First-principles data

compound; space group; theory; remark; result; observed
ThCr2Si2-type LaCo2P2; -; r²SCAN; the magnetic order is undecided; "largest atomic moment 0.70 μB; magnetisation 0.00 T; size of the spin polarisation at Fermi level 0.00 %; lead of parallel spins over the best other order -1 meV per magnetic atom"; ordered moment = 0.4 μB (tetragonal, for Co), saturation moment per atom = 0.16 μB
cubic SrNiO3; -; r²SCAN; -; "largest atomic moment 0.82 μB; magnetisation 0.25 T; size of the spin polarisation at Fermi level 76 %; lead of parallel spins over the best other order 38 meV per magnetic atom"; -
orthorhombic iron nickel silicide FeNiSi; Pnma; r2SCAN+rVV10; -; "largest atomic moment 2.29 μB; magnetisation 0.00 T; size of the spin polarisation at Fermi level 0.00 %; lead of parallel spins over the best other order -14 meV per magnetic atom"; -
monoclinic zirconium vanadium nitride Zr2V2N3; C2/m; r²SCAN; the magnetic order is undecided; "largest atomic moment 0.14 μB; magnetisation 0.05 T; size of the spin polarisation at Fermi level 1 %; lead of parallel spins over the best other order 0.9 meV per magnetic atom"; -
triclinic bismuth ruthenium oxide BiRuO5; P1; r2SCAN+rVV10; -; "largest atomic moment 0.43 μB; magnetisation 0.00 T; lead of parallel spins over the best other order -4 meV per magnetic atom"; -
orthorhombic lutetium tungsten oxide LuWO4; Cmmm; r2SCAN+U; -; "largest atomic moment 0.44 μB; magnetisation 0.00 T; lead of parallel spins over the best other order -1 meV per magnetic atom"; -
cubic nickel oxide Ni3O4; Fd-3m; r²SCAN; -; "largest atomic moment 1.70 μB; magnetisation 0.00 T; size of the spin polarisation at Fermi level 100 %; lead of parallel spins over the best other order -279 meV per magnetic atom"; -
triclinic Sr4BiTaV6O22; P1; r²SCAN; the magnetic order is undecided; "largest atomic moment 0.61 μB; magnetisation 0.05 T; lead of parallel spins over the best other order 0.0 meV per magnetic atom"; -